Si5C (space group P-6m2), uniaxial strain ε = -1% along [1-100] | HSE | calculated bandgap energy: 0.00 eV
MnP-type palladium monosilicide (space group Pnma), -3.6% (100) biaxial strain | HSE | calculated bandgap energy: 0.00 eV [expt.: unstrained PdSi (B31, Pnma): band gap = 0 eV (a metal, no gap)]
lanthanum nickel aluminum silicide La2Ni2AlSi (space group P4mm) | HSE | calculated bandgap energy: 0.00 eV
Al2InP2As (space group P3m1) | HSE | calculated bandgap energy: 1.43 eV
1T-HfSe2 (space group P-3m1), +3.6% shear strain between [1-100] and [11-20] | r2SCANh | calculated bandgap energy: 1.12 eV [expt.: unstrained HfSe2 (CdI2 type, P-3m1): band gap = 1.13 eV (indirect, optical absorption)]
Al3In4PAs6 (space group R3m) | rev-vdW-DF2 | calculated bandgap energy: 0.15 eV
CaH4Se2Br2 (space group C2/m) | B3LYP | calculated bandgap energy: 4.62 eV
Hg2Mg4Se2TeS3 (space group C2) | HSE | calculated bandgap energy: 2.17 eV
SnSeS (space group P2/m) | LDA (VWN) | calculated bandgap energy: 0.65 eV [expt.: SnSeS (alloy, P-3m1): band gap = 1.59 eV (nanostructure, diffuse reflectance)]
GaAlSb2O8 (space group P2), +1% (001) biaxial strain | HSE | calculated bandgap energy: 3.60 eV
nickel phosphorus triselenide (space group C2/m), +3.6% (001) biaxial strain | HSE12s (remark: not the ground state) | calculated bandgap energy: 2.09 eV [expt.: unstrained NiPSe3 (C2/m): optical gap = 1.2 eV]
dialuminum triselenide (space group Cc), -1% (001) biaxial strain | HSE | calculated bandgap energy: 2.92 eV [expt.: unstrained Al2Se3 (α, monoclinic, Cc): band gap = 3.1 eV]
lithium barium sulfide Li2BaS2 (space group I4/mmm) | SCAN+rVV10 | calculated bandgap energy: 2.35 eV
tungsten chromium oxide WCr2O8 (space group P-3m1) | HSE | calculated bandgap energy: 0.00 eV
YAuZn2Ge (space group I4mm) | HSE | calculated bandgap energy: 0.00 eV
RbScGeBr6 (space group P312) | DD-RSH-CAM | calculated bandgap energy: 5.42 eV
magnesium tin zinc oxide Mg2SnZnO4 (space group Pmm2) | HSE | calculated bandgap energy: 1.73 eV
Cd2Si2PSbAs2 (space group C2), +2% [010] uniaxial strain, lateral dimensions fixed | HSE | calculated bandgap energy: 1.18 eV
AlB3N4 (space group P-4m2), +3% [110] uniaxial strain, lateral dimensions fixed | GW (G0W0 from HSE06) | calculated bandgap energy: 5.06 eV
potassium strontium tin telluride K2SrSnTe4 (space group I-42m), +1.5% [100] uniaxial strain, lateral dimensions fixed | HISS+SOC | calculated bandgap energy: 1.89 eV
ordered Sc0.75Ga0.25N (space group Pmmm), +0.8% (010) biaxial strain | HSE | calculated bandgap energy: 1.58 eV
cesium yttrium tin chloride CsYSnCl6 (space group P312) | HSE | calculated bandgap energy: 4.82 eV
magnesium indium aluminum oxide MgInAlO4 (space group R3m) | HSE | calculated bandgap energy: 4.31 eV
Sc2Ti3N4 (space group P-3m1) | r2SCAN+rVV10 | calculated bandgap energy: 0.00 eV